When the strontium manganese arsenide SrMn$_2$As$_2$ (P-3m1, trigonal) is calculated with LAK, the Mn spin moment is 4.20 μB. As measured, SrMn2As2 (P-3m1) has an ordered moment of 3.6 μB (trigonal CaAl2Si2-type, for Mn, neutron diffraction).
When the gadolinium scandium oxide GdScO$_3$ (Pnma, orthorhombic) is calculated with HSEsol, the static dielectric constant ε$_0$ is 23.7. Experiment gives GdScO3 (Pnma) a static permittivity of 23.8 (capacitance at room temperature).
We ran r2SCAN0 on FeB-type LaSi and found that its cell volume per atom is 25.8 Å3/atom. As measured, it has a volume of 25.16 Å³/atom (diffraction).
We ran rVV10 on kamiokite (Fe$_2$Mo$_3$O$_8$) and found that its formation energy per atom is -1.81 eV atom⁻¹.
When the ytterbium titanium oxide Yb$_2$Ti$_2$O$_7$ (Fd-3m, cubic) is calculated with PBE0, the bulk modulus K is 212 GPa. In the lab, it shows a bulk modulus of 219 GPa (high-pressure X-ray diffraction).
We ran revPBE+D3 on SbSeI (Pnma) and found that its highest Γ-point phonon frequency including LO-TO splitting is 212 cm⁻¹.
We ran RPBE on the tantalum chloride TaCl$_3$ (C2/m, monoclinic) and found that its Ta spin moment is 0.00 μB.
When α-CsCl (Pm-3m, cubic) (based on the r²SCAN-rVV10 crystal structure) is calculated with DD-RSH-CAM with spin-orbit coupling, the calculated direct band gap is 8.56 eV. In experiments on it, the band gap is 8.2 eV.